Compound, Symmetry, System, Functional, Remark, Result, experiment
GaAl2As3, I-4m2, at 2 GPa, evGW0@r²SCAN, -, calculated lowest direct band-gap energy E_dir 2.151 eV, -
Zn2Cd4Se5Te, Cm, -, r²SCAN-L, doubtful: it includes the strain energy of another functional's geometry, formation enthalpy -0.69 eV/atom, -
MnHg4Se2Te3, Imm2, -, r2SCAN, not the ground state, average volume per atom 32.3 A^3/atom, -
Mn2DySi2, I4/mmm, -, PBEsol+SOC, -, magnetic moment 1.62 μB per atom, "saturation moment per atom 1.31 μB (ThCr2Si2 type, powder, 4.2 K, at 20 kOe, Faraday method)"
RhBaSi3, Fmm2, -, PBEsol+DMFT, -, calculated Eg 0.00 eV, -
HgGaI4, P-1, -, rVV10, without LO-TO splitting, highest phonon wavenumber at q = 0 (without LO–TO splitting) 226 cm-1, -
CaO2, Immm, at 10 GPa, r2SCAN, -, average volume per atom 11.8 A^3/atom, -
Tl2Li3Br5, C2/m, "+1% biaxial strain in the (001) plane, other dimensions held", HSE06, -, calculated Eg 4.01 eV, -
Rb2CaCd2Te4, C2/m, -, DD-PBE0, -, calculated lowest direct band-gap energy E_dir 2.426 eV, -
B3N2As, I-4m2, -, LDA, -, calculated Eg 0.80 eV, -
Al3ScZn2O8, R-3m, -, HSE06+BSE, -, refractive index at λ = 589 nm from the Bethe–Salpeter equation 1.883, -
OsSrNa2O6, Fm-3m, -, PBEsol, without LO-TO splitting, highest phonon wavenumber at q = 0 (without LO–TO splitting) 867 cm-1, -
InPdZr2, P4/mmm, -, r²SCAN+D3(BJ), -, formation enthalpy -0.53 eV/atom, -
TiO2-II, Pbcn, +5.4% shear strain between [001] and [100], rigid-ion Morse (force field), -, strain energy per atom 12.62 meV per atom; τ 7.187 GPa, -
TaSiP, P4/nmm, -, PET-MAD-S 1.6 (machine-learned potential), -, elastic stiffness constant C44 76.00 GPa; ν (Hill average) 0.249; aggregate compressional wave velocity VP 5.937 km s⁻¹; aggregate shear-wave velocity VS 3.431 km s⁻¹; θD from the mean sound velocity 459.6 K, -
CaSrO4, C2, -, vdW-DF2, -, average volume per atom 14.9 A^3/atom, -
AlCoMn2, F-43m, +4.5% shear strain between [110] and [001], r²SCAN+rVV10, "doubtful: the run may have ended in a false, metastable or unconverged electronic or spin state", magnetic moment 2.00 μB per atom, "unstrained AlCoMn2 (F-43m): saturation moment per atom 0.4825 μB (polycrystal, spontaneous magnetisation from isotherms at 2 K up to 10 T)"
SnMgTe2, R-3m, at 1.5 GPa, HSE06, -, N(E) within ~0.2 eV of EF 0.014 states/eV per atom, -
vacancy-ordered double perovskite SnRb2Br6, -, "+2.25% biaxial strain in the (001) plane, other dimensions held", PBEsol, -, strain energy per atom 2.421 meV per atom; direction-averaged in-plane stress σip (positive for tension) 0.532 GPa, -
Ti2ZrO6, Cm, at 10 GPa, HSE06, -, calculated Eg 4.82 eV, -
KInP2S6, Imm2, -, vdW-DF3-opt1, -, average volume per atom 23.6 A^3/atom, -
V5Zn, Cmmm, -, r²SCAN+SOC, -, N(E) within ~0.2 eV of EF 1.011 states/eV per atom, -
AgAlSn, F-43m, -, HSE06, -, bulk modulus B0 68 GPa, -
TiZrRa2O6, Fm-3m, -, M11-L, doubtful, electron effective mass 0.75 mₑ, -